r2SCAN meta-GGA run on CsCl-type YTl finished: volume = 27 Å³/atom; vs experiment: volume 26.39 Å³/atom (diffraction)
HSE06 hybrid DFT run on Gd2S3 [Pnma] finished: volume = 22 Å³/atom; vs experiment: volume 22.06 Å³/atom (293 K, diffraction)
r²SCAN+rVV10 run on monoclinic KNi2AlO6 [Cm] finished: volume = 13 Å³/atom
r2SCAN meta-GGA run on tetragonal LiSr2RhH4 [I4/mmm] finished: volume = 14 Å³/atom
DFT (PBE) run on cubic Ba2DyBiO6 [Fm-3m] finished: volume = 16 Å³/atom; vs experiment: volume 15.81 Å³/atom (diffraction)
r2SCAN meta-GGA run on Na2ThTeO6 [P42] finished: volume = 14 Å³/atom
r²SCAN+rVV10 run on monoclinic KBa4BiP2 [C2/c], NSP calculation finished: volume = 39 Å³/atom
r²SCAN+U run on orthorhombic Sr4MnRuO8 [Cmmm] finished: volume = 14 Å³/atom
DFT (PBE) run on cubic LiMgPtP [F-43m] finished: volume = 15 Å³/atom
DFT (PBE) run on hexagonal LuAgSn [P-62m] finished: volume = 23 Å³/atom
r2SCAN meta-GGA run on orthorhombic V2OsSi [Ama2] finished: volume = 13 Å³/atom
DFT (PBE) run on hexagonal Er3Ir11B4 [P6/mmm] finished: volume = 15 Å³/atom
r²SCAN+rVV10 run on K2TlLa3Se6 [C2/m] finished: volume = 32 Å³/atom
r2SCAN meta-GGA run on monoclinic MnCr5O16 [P2_1/c] finished: volume = 14 Å³/atom
r²SCAN+U run on orthorhombic HgAlCrF5 [Imma] finished: volume = 17 Å³/atom
HSE06 hybrid DFT run on cubic CsRbO [F-43m] finished: volume = 28 Å³/atom